Simulation summary

Formula	Space group	System	Method	Remark	Result	observed
monoclinic Ru2As3Bi	Pm	-	DFT (r2SCAN)	-	mean atomic volume 19 Å^3/atom	-
Cd3Be2S4Te	R3m	-	PET-OMat-S+D3(BJ) (machine-learned potential)	-	lowest Γ-point phonon frequency excluding acoustic modes (imaginary reported as negative) 23.27 1/cm	-
anatase hafnium oxide	-	under 6 GPa pressure	DFT-PBEsol	without LO-TO splitting	top zone-centre optical mode 689 1/cm	HfO2 (P21/c) at ambient pressure: highest zone-centre phonon = 773 cm⁻¹ (Raman scattering)
tetragonal PdCuGa2	P4/mmm	-	DFT-PBEsol	without LO-TO splitting	top zone-centre optical mode 204 1/cm	-
ScBiAs2Se4Te2	Cm	-	r²SCAN+rVV10	doubtful: it includes the strain energy of another functional's geometry	ScAs3Se4Te2–ScBi3Se4Te2 mixing energy (Cm endmembers as reference) -0.202 meV atom⁻¹	-
monoclinic Y4AsP2Se	P2/m	+1.5% (001) biaxial strain	r²SCAN+SOC	-	mean atomic volume 24 Å^3/atom	-
rhombohedral Ag2SnSb	R3m	-	hybrid DFT (HSE06)	-	mean density of states in a window of roughly ±0.2 eV centred on E_F 0.343 states/eV per atom; Fermi-surface average of v_F 9.324 10⁵ m/s	-
rhombohedral lithium indium oxide	R-3m	-	PBEsol+D3	-	single-crystal elastic constant C33 140.4 GPa; single-crystal elastic constant C44 41.24 GPa; Hill-averaged Poisson ratio 0.274; longitudinal sound velocity v_l (polycrystalline) 5.460 km/s; S-wave velocity of the polycrystalline material 3.045 km/s; Debye temperature derived from elastic moduli 456.6 K	-
orthorhombic Au2GaAlO4	Pnnm	-	PBEsol+U	-	calculated lowest direct bandgap 0.346 eV	-
cubic Zn6TiO8	Fm-3m	-0.75% [111] uniaxial strain	DFT-PBEsol	-	total (electronic + ionic) dielectric constant 30	-
monoclinic Fe2Ta2Te5Se	Pm	-	rev-vdW-DF2	-	mean density of states in a window of roughly ±0.4 eV centred on E_F 0.655 states/eV per atom; degree of spin polarisation around E_F -11.52 %; maximum site-projected spin moment 2.138 μB	-
rhombohedral Sr2BiNbO6	R-3	-	HLE17	-	electron effective mass m* 0.66 mₑ	-
Ba2AuN	R3m	-	LAK	doubtful: it includes the strain energy of another functional's geometry	formation energy per atom -0.8 eV/atom	-
YScNi2Al4	Amm2	-	WC	-	mean density of states in a window of roughly ±0.2 eV centred on E_F 0.476 states/eV per atom	-
Si4GeSn3	R3m	+2% biaxial strain in the (0001) plane, other dimensions held	DFT (r2SCAN)	doubtful	strain energy 8.680 meV atom⁻¹	-
CuGePTe	R3m	-	HSE12s	-	calculated electronic band gap 0.0 eV	-